How well do first-principles methods describe NaV3(SO4)2(OH)6 (R-3m)?

### Volume
| source | value | notes |
|---|---|---|
| lab | 9.85 Å³/atom | 16 K, diffraction |
| r2SCAN+U | 9.92 Å³/atom | calculated |

### Curie-Weiss temperature
| source | value | notes |
|---|---|---|
| lab | 52 K | jarosite |
| lab | 53 K | - |
| r2SCAN+U | 89 K | calculated |